| compound | symmetry | system | theory | result | experimental value |
|---|---|---|---|---|---|
| CuAuGa₂Al₂ | P4mm, No. 99 | compare: mixture | RPBE | RPBE equilibrium volume 18.22 Å3/atom; E_form (GGA-RPBE) -0.220 eV/atom | - |
| beta-B₂O₃ | Cmc2₁, No. 36 | compare: structure | RPBE | RPBE equilibrium volume 7.85 Å3/atom; E_form (GGA-RPBE) -2.164 eV/atom | B2O3 (P3121): volume = 9.05 Å³/atom (diffraction); B2O3 (hexagonal, P3121): formation enthalpy = -1272 kJ/mol |
| B₅C₂N₅ | P3m1, No. 156 | compare: mixture | RPBE | RPBE equilibrium volume 6.03 Å3/atom; E_form (GGA-RPBE) -0.735 eV/atom | - |
| CuNiF7 | P-1 | compare: mixture | RPBE | RPBE equilibrium volume 16.71 Å3/atom; E_form (GGA-RPBE) -1.248 eV/atom; largest atomic magnetic moment calculated with the RPBE functional 0.93 Bohr magnetons | - |